Calculated properties

1. ScInSi2O7 (C2/m): DFT-PBEsol mean atomic volume 12 Å3/atom
2. ZrTe2 (Pa-3, #205): r²SCAN+D3(BJ) mean atomic volume 30 Å3/atom
3. In2GaN2As (Imm2, #44): PET-OMAD-S (machine-learned potential) mean atomic volume 18 Å3/atom
4. LaAlSc2O6 (P-3m1, #164): DFT-PBEsol mean atomic volume 13 Å3/atom
5. HfGePbO6 (P2, #3): DFT-PBEsol mean atomic volume 22 Å3/atom
6. SrCaZr2O6 (I-42m, #121): MACE-MPA-0 (machine-learned potential) mean atomic volume 14 Å3/atom
7. cubic SrTiO3 (Pm-3m, #221), uniaxial strain ε = -1.5% along [111]: SevenNet-l3i5 (machine-learned potential) mean atomic volume 12 Å3/atom; vs experiment: unstrained SrTiO3 (Pm-3m): volume = 11.91 Å³/atom (diffraction)
8. LaZnPO (P4/nmm, #129), biaxially strained by +0.5% in the (100) plane: DFT-r2SCAN mean atomic volume 18 Å3/atom
9. AgCu2Ga (P4/mmm): DFT-PBEsol mean atomic volume 14 Å3/atom
10. LiNaO (P4/nmm, #129): DFT (LDA) mean atomic volume 9 Å3/atom
11. NbAs (P6_3/mmc, #194): DFT-PBE mean atomic volume 18 Å3/atom; vs experiment: NbAs (I41md): volume = 17.39 Å³/atom (diffraction)
12. Pd (Fm-3m): GFN1-xTB (tight binding) mean atomic volume 16 Å3/atom; vs experiment: volume = 14.71 Å³/atom (diffraction)
13. Ag2H2PCl (Amm2, #38), P = 6 GPa: PBE+D3(BJ) mean atomic volume 13 Å3/atom
14. KMnZr2F11 (P-1, #2): PBE+U mean atomic volume 16 Å3/atom
15. wurtzite BeS: PET-OMAD-S+D3(BJ) (machine-learned potential) mean atomic volume 14 Å3/atom
16. CdS (P3m1, #156): DFT-r2SCAN mean atomic volume 25 Å3/atom; vs experiment: CdS (F-43m): volume = 24.81 Å³/atom (diffraction)
17. HfZr3O8 (I-42m): DFT-PBE mean atomic volume 11 Å3/atom
18. In2PBr (R3m, #160): PET-OMAD-S+D3(BJ) (machine-learned potential) mean atomic volume 30 Å3/atom
19. AuPd4In3 (P-6m2): PET-OMat-S (machine-learned potential) mean atomic volume 19 Å3/atom
20. CdIn2GeO6 (P-6m2, #187): SevenNet-l3i5 (machine-learned potential) mean atomic volume 14 Å3/atom
21. RbNaH2 (P4/mmm): DFT-r2SCAN mean atomic volume 21 Å3/atom
22. GaAl7N8 (Pmm2): r²SCAN+D4 mean atomic volume 10 Å3/atom
23. Pb2ZrTiO6 (P4/mmm, #123): DFT-r2SCAN mean atomic volume 13 Å3/atom
24. BiFe2AlO6 (R3, #146), biaxially strained by -1.6% in the (0001) plane: PET-OMat-S (machine-learned potential) mean atomic volume 11 Å3/atom